crystal & symmetry & system & measured & method & mean atomic volume [A^3/atom] \\
\hline
cubic RuRh$_2$In & Fm$\bar{3}$m & - & - & r2SCAN & 15.8 \\
orthorhombic MoP (molybdenum monophosphide) & Cmcm & - & MoP (P-6m2): volume = 14.35 Å³/atom (diffraction) & r2SCAN & 14.0 \\
monoclinic Sr$_2$Lu$_2$Cu$_2$SeS$_5$ & Cm & - & - & r2SCAN & 21.4 \\
trigonal CaAg$_2$Se$_2$ & P$\bar{3}$m1 & - & - & PET-OMAD-S (machine-learned potential) & 22.2 \\
trigonal Zn$_2$Hg$_2$SeTe$_3$ & P3m1 & - & - & SG4 & 29.8 \\
cubic Ti$_2$WCu & Fm$\bar{3}$m & - & - & r2SCAN & 15.0 \\
tetragonal AgZnVO$_4$ & I$\bar{4}$ & (100) biaxial strain, ε = +1.6% & - & PBEsol & 15.1 \\
rhombohedral In$_3$Al$_2$N$_4$As & R3m & (10$\bar{1}$0) biaxial strain, ε = -1% & - & r2SCAN & 15.5 \\